Calculated properties

* Pt4Si (I4/m): DFT (r2SCAN) volume 14.8 Å³ per atom
* MgSiO3 (Pbcn): DFT (r2SCAN) volume 10.8 Å³ per atom [experiment: volume 10.75 Å³/atom (diffraction)]
* Ag5Cu3(PO4)4 (C2/c): r2SCAN+U volume 12.3 Å³ per atom
* NbPd12Ga3 (P4/mmm): DFT (r2SCAN) volume 14.8 Å³ per atom